DFT results

N12 predicts that Al substituting for Si in BaCuSi2P3 [P21/m] (1 in 8) has a computed widest gap near the Fermi level of 0.400 eV and a computed gap between filled and empty levels of 0.000 eV. GW (G0W0 from r2SCAN) gives a neutral Te vacancy (site 3 of 3) in WMoSeTe3 [Pmm2] (24-atom cell) a computed widest gap near the Fermi level of 0.688 eV and a computed gap between filled and empty levels of 0.688 eV. r2SCAN+rVV10 gives BaCoTaO5 [C2/c, no. 15] (remark: doubtful) a computed widest gap near the Fermi level of 0.379 eV. HSE06 gives Hg3Zn3S2Se4 [P3m1] a computed widest gap near the Fermi level of 0.660 eV and a computed gap between filled and empty levels of 0.660 eV. HSE06 gives a neutral Te vacancy (next to 2 Cd and 2 Mg) in Mg2Cd3Se2Te3 [Imm2] (30-atom cell) a computed widest gap near the Fermi level of 1.862 eV and a computed gap between filled and empty levels of 1.862 eV. HISS gives neutral interstitial S (S_i) in ordered InSe0.5S0.5 [P63mc, no. 186] (supercell of 48 atoms) a computed widest gap near the Fermi level of 1.799 eV and a computed gap between filled and empty levels of 1.799 eV. DD-PBE0 gives BeCu2Br4 [I-42m, no. 121] a computed widest gap near the Fermi level of 4.341 eV and a computed gap between filled and empty levels of 4.341 eV. HSE06 gives RaCdSbF [P4/nmm, no. 129] a computed widest gap near the Fermi level of 0.714 eV and a computed gap between filled and empty levels of 0.714 eV. HSE06 predicts that YAgSSe [R-3m] has a computed widest gap near the Fermi level of 2.437 eV and a computed gap between filled and empty levels of 2.437 eV. HSE06 gives P incorporated on the O sublattice (P_O) in CaSc2O4 [I41/amd, no. 141] (1-in-16 replacement) a computed widest gap near the Fermi level of 2.240 eV, a computed gap between filled and empty levels of 0.000 eV, a net spin moment of the cell of 1 μB and a largest spin moment on one atom of 0.344 μB. PBEsol gives Hg incorporated on the Tl sublattice (Hg_Tl) (site 1 of 2) in CsRbTl2I4 [P2/m, no. 10] (1-in-8 replacement) a computed widest gap near the Fermi level of 1.772 eV and a computed gap between filled and empty levels of 0.124 eV. B3PW91 gives ZrGeO4 [I41/a] a computed widest gap near the Fermi level of 6.094 eV and a computed gap between filled and empty levels of 6.094 eV. r2SCAN+D3(BJ)-ATM gives a neutral Se vacancy (V_Se) (site 1 of 2) in Cu2ZnSiSe3Te [Cm, no. 8] (supercell of 32 atoms) a computed widest gap near the Fermi level of 0.724 eV and a computed gap between filled and empty levels of 0.724 eV. RS-DDH predicts that Mg2AsPO7 [Cm, no. 8] has a computed widest gap near the Fermi level of 8.038 eV and a computed gap between filled and empty levels of 8.038 eV. HSE06 gives La incorporated on the Y sublattice (La_Y) in Ba2YB2O6Cl [P21/m, no. 11] (1-in-4 replacement) a computed widest gap near the Fermi level of 5.745 eV and a computed gap between filled and empty levels of 5.745 eV. PBEsol predicts that BPSe4 [I-4, no. 82] has a computed widest gap near the Fermi level of 0.912 eV and a computed gap between filled and empty levels of 0.912 eV. r²SCAN gives neutral interstitial Ca (Ca_i) in CaIn2SnO6 [R3, no. 146] (supercell of 30 atoms) a computed widest gap near the Fermi level of 1.228 eV and a computed gap between filled and empty levels of 0.385 eV. LDA gives a neutral Pt-on-Sn antisite in Sn2PtSe6 [P-31m] (27-atom cell) a computed widest gap near the Fermi level of 0.726 eV and a computed gap between filled and empty levels of 0.726 eV. HSE12s gives YInO3 [P63cm] a computed widest gap near the Fermi level of 3.900 eV and a computed gap between filled and empty levels of 3.900 eV. As measured, it has a band gap of 3.8 eV (powder, diffuse reflectance edge). HSE06 predicts that Ge incorporated on the S sublattice (Ge_S) (site 2 of 3) in Cu2CdSiS4 [Pmn21, no. 31] (1-in-16 replacement) has a computed widest gap near the Fermi level of 0.916 eV and a computed gap between filled and empty levels of 0.639 eV. Experimentally, undoped Cu2CdSiS4 (wurtz-stannite, Pmn21) has a band gap of 2.45 eV (300 K, indirect). HSE06 predicts that Li6Nb2O7 [P-1, no. 2] has a computed widest gap near the Fermi level of 2.425 eV and a computed gap between filled and empty levels of 1.316 eV. r2SCANh predicts that a neutral S vacancy (V_S) (site 1 of 5) in Sn2Pt2S7Te [Cm, no. 8] (supercell of 24 atoms) has a computed widest gap near the Fermi level of 0.949 eV and a computed gap between filled and empty levels of 0.949 eV. DD-PBE0 predicts that Ag incorporated on the Sr sublattice (Ag_Sr) in Sr3ScRhO6 [R-3c, no. 167] (1-in-12 replacement) (remark: doubtful: the run may have ended in a false, metastable or unconverged electronic or spin state) has a computed widest gap near the Fermi level of 3.444 eV and a computed gap between filled and empty levels of 0.000 eV. HSE06 gives Se substituting for Te (site 2 of 4) in CdHg2Te3 [Pmm2] (1 in 12) a computed widest gap near the Fermi level of 0.381 eV and a computed gap between filled and empty levels of 0.381 eV. DD-r2SCANH gives Sc substituting for Ca (site 1 of 2) in two-layer pseudowollastonite (CaSiO3) [C2/c] (1 in 6) a computed widest gap near the Fermi level of 5.624 eV, a computed gap between filled and empty levels of 2.978 eV, a net spin moment of the cell of 1 μB and a largest spin moment on one atom of 0.642 μB. PBEsol predicts that Ge incorporated on the B sublattice (Ge_B) in LiCa4B3N6 [Im-3m, no. 229] (1-in-6 replacement) (remark: doubtful) has a computed widest gap near the Fermi level of 0.795 eV. HSEsol predicts that Zn incorporated on the Mg sublattice (Zn_Mg) in MgHg2Te3 [Imm2, no. 44] (1-in-5 replacement) has a computed widest gap near the Fermi level of 0.828 eV and a computed gap between filled and empty levels of 0.828 eV. r2SCAN+D4 predicts that P incorporated on the Bi sublattice (P_Bi) in Sr2Ca2SbBiO [I4mm, no. 107] (1-in-5 replacement) has a computed widest gap near the Fermi level of 1.175 eV and a computed gap between filled and empty levels of 1.175 eV. r2SCAN+rVV10+SOC gives In incorporated on the Bi sublattice (In_Bi) in Bi2Ge3O9 [P63/m, no. 176] (1-in-4 replacement) a computed widest gap near the Fermi level of 2.640 eV and a computed gap between filled and empty levels of 2.640 eV. HSE06 gives In4Ga4As3Sb5 [P1, no. 1] a computed widest gap near the Fermi level of 0.272 eV and a computed gap between filled and empty levels of 0.272 eV. HSE06 gives As incorporated on the O sublattice (As_O) (site 1 of 6) in Bi2S3O12 [C2/c, no. 15] (1-in-24 replacement) (remark: doubtful) a computed widest gap near the Fermi level of 2.440 eV. SCAN gives CsNa2SbSe4 [I-42m, no. 121] a computed widest gap near the Fermi level of 2.010 eV and a computed gap between filled and empty levels of 2.010 eV.